Simulation summary

(110) tetragonal VLaO<sub>4</sub> surface (space group I4<sub>1</sub>/amd), 10.5 Å film / DFT-PBEsol / γ<sub>surf</sub>: 0.67 J/m2
GeSe, nanosheet, under +0.75% of biaxial strain in its plane / HSEsol / VBM depth below vacuum: 5.17 eV
As (space group Cmce), sheet, 3 layers / PBE+D3(BJ) / mean nearest-neighbor separation: 2.484 Å / z<sub>max</sub> − z<sub>min</sub> of the atomic positions: 13.27 Å / average spacing between adjacent layers: 5.418 Å
(110) fluorite-type CoSi<sub>2</sub> surface, 5.6 Å film / DFT-PBEsol / workfunction: 4.93 eV; vs experiment: CoSi2 (Fm-3m): work function 4.77 eV (photoemission in ultrahigh vacuum)